Calculated properties

Calculations on AlV3 (space group P4/mmm) with MACE-MPA-0 (machine-learned potential) yield an elastic constant C44 of 65.48 GPa, a ν (Hill average) of 0.338, an isotropic aggregate VP of 6.419 km/s, an isotropic aggregate VS of 3.172 km/s and a θD from the mean sound velocity of 442.3 K.
With PET-OMat-S (machine-learned potential), we obtain for Sc3Ti5P8 (space group R-3m) a mean atomic volume of 16.6 A^3/atom.
Calculations on UPS (space group P4/nmm) with BEEF-vdW yield a mean atomic volume of 19.6 A^3/atom. As measured, it has a volume of 19.34 Å³/atom (diffraction).
Calculations on Zr3TaC2 (space group P-3m1) with hybrid DFT (HSE06) yield a near-Fermi-level density of states (DOS, window half-width ≈ 0.4 eV) of 0.554 states/eV per atom.
Calculations on HfSSe (space group P2) with DFT (LDA) yield a G_VRH of 9.58 GPa, a modulus of elasticity (Hill average) of 25.51 GPa and a ν (Hill average) of 0.332.
Calculations on Sc4ZnCdGa2 (space group P4/mmm) with DFT (r2SCAN) yield a heat of formation of -0.53 eV atom⁻¹.
Calculations on PuOI (space group P4/nmm) with r²SCAN+D3(BJ) yield a net magnetic moment μ of 1.67 μB per atom.
Calculations on IFCl2 (space group P-1) with DFT (LDA) yield a me* of 0.76 m_0.
Calculations on Ta2SnS4Se2 (space group P3m1) (+1.2% biaxial strain in the (0001) plane) with OFR2 yield a near-Fermi-level density of states (DOS, window half-width ≈ 0.2 eV) of 0.697 states/eV per atom.
Calculations on Sr2SeI2 (space group R-3m) (with the lattice vectors of Sr2TeI2) with BEEF-vdW yield an elastic constant C33 of 7.54 GPa, an elastic constant C44 of 1.15 GPa and a ν (Hill average) of 0.260.
With DFT (r2SCAN), we obtain for M-type LuTaO4 (space group C2/c) (+1% biaxial strain in the (001) plane) a mean atomic volume of 12.1 A^3/atom. Measurements on unstrained LuTaO4 (P2/c) find a volume of 11.92 Å³/atom (diffraction).
Calculations on SnO2 (space group I-42d) with hybrid DFT (HSE06) yield a computed Eg (direct) of 4.136 eV, a G_VRH of 8.25 GPa, a modulus of elasticity (Hill average) of 21.15 GPa, an elastic constant C11 of 36.25 GPa, an elastic constant C12 of -0.21 GPa and an elastic constant C13 of 12.83 GPa. In the lab, SnO2 (P42/mnm) shows a band gap of 3.6 eV (bulk), a shear modulus of 98 GPa (polycrystal, ultrasonic) and a Young's modulus of 263 GPa (298 K).
Calculations on WMoRuCo5 (space group C2) (-2.4% uniaxial strain along [010]) with r²SCAN+rVV10 yield a near-Fermi-level density of states (DOS, window half-width ≈ 0.4 eV) of 0.842 states/eV per atom.
With LC-ωPBE, we obtain for C9H7N3OTe (space group P-1) a computed Eg (direct) of 8.445 eV.
Calculations on PtPd3CoMo5 (space group Pmm2) with hybrid DFT (HSE06) yield a heat of formation of -0.01 eV atom⁻¹.
With DFT (r2SCAN), we obtain for RuNb7 (space group Im-3m) (ε_[001] = +3%, uniaxial) a mean atomic volume of 17.5 A^3/atom.
Calculations on Pb2SnCd3As3Sb3 (space group Cm) with hybrid DFT (HSE06) yield a mean atomic volume of 32.5 A^3/atom.
Calculations on Ga2MnS4 (space group P-3m1) with r²SCAN+rVV10 (remark: not the ground state) yield an elastic constant C44 of 13.16 GPa, a maximum site-projected spin moment of 4.422 μB and a ν (Hill average) of 0.265.
Calculations on Zn4PbS3Se2 (space group I4mm) with DFT (r2SCAN) yield a mean atomic volume of 20.7 A^3/atom.
With DFT (r2SCAN), we obtain for Fe2Sr3O4Cl2 (space group I4/mmm) a computed band gap Eg of 0.00 eV.
With DFT-PBEsol, we obtain for Pd4MnW (space group P4/mmm) (remark: not the ground state) a near-Fermi-level density of states (DOS, window half-width ≈ 0.2 eV) of 0.562 states/eV per atom, a spin polarisation near the Fermi level of 3.03 % and a maximum site-projected spin moment of 3.736 μB.
Calculations on Al2NiCo2Ru3 (space group P4/mmm) with DFT-PBEsol yield a mean atomic volume of 12.2 A^3/atom.
With HSE06+D3, we obtain for beta-KrF2 (pressurized to 4 GPa) a frequency of the lowest Γ-point optical mode (negative values denote imaginary frequencies) of 45.83 cm⁻¹.
With PET-MAD-S 1.6 (machine-learned potential), we obtain for Ga4AgCuAs2Te4 (space group C222) (pressurized to 4 GPa) a mean atomic volume of 25.2 A^3/atom.
With DFT (r2SCAN), we obtain for Cu2Rb5KBr4 (space group C2/m) (with the lattice vectors of KRb5Au2Br4) a G_VRH of 6.30 GPa, a modulus of elasticity (Hill average) of 16.15 GPa, a ν (Hill average) of 0.283, an isotropic aggregate VP of 2.594 km/s and an isotropic aggregate VS of 1.427 km/s.
Calculations on Ni5Ti (space group Cmmm) (biaxially strained by +0.75% in the (001) plane) with r²SCAN+rVV10 yield a near-Fermi-level density of states (DOS, window half-width ≈ 0.2 eV) of 1.034 states/eV per atom, a strain energy per atom of 0.955 meV atom⁻¹ and a direction-averaged in-plane stress σip (positive for tension) of 1.841 GPa.
With MACE-MPA-0 (machine-learned potential), we obtain for AcInOSe2 (space group P4/nmm) a mean atomic volume of 24.6 A^3/atom.
With HSEsol, we obtain for U3As4 (space group I-43d) a near-Fermi-level density of states (DOS, window half-width ≈ 0.4 eV) of 0.387 states/eV per atom, a spin polarisation near the Fermi level of 85.18 % and a maximum site-projected spin moment of 1.990 μB. Experimentally, it has an ordered moment of 1.85 μB (single crystal, for U, 4 K, magnetisation along the [111] easy axis).
Calculations on UGeS (space group I4/mmm) with MACE-MPA-0 (machine-learned potential) yield a bulk modulus of 88 GPa.
With DFT-PBEsol, we obtain for Ag5Sn2 (space group P-1) (+0.8% biaxial strain in the (010) plane) a mean atomic volume of 18.8 A^3/atom.
With PET-OMat-S (machine-learned potential), we obtain for AgNi5P (space group P4/mmm) a G_VRH of 60.91 GPa, a modulus of elasticity (Hill average) of 163.3 GPa, an elastic constant C11 of 233.7 GPa, an elastic constant C12 of 148.9 GPa, an elastic constant C13 of 132.4 GPa and an elastic constant C33 of 238.3 GPa.
With vdW-DF-cx, we obtain for Ni12CoFe3 (space group P4/mmm) a computed band gap Eg of 0.00 eV.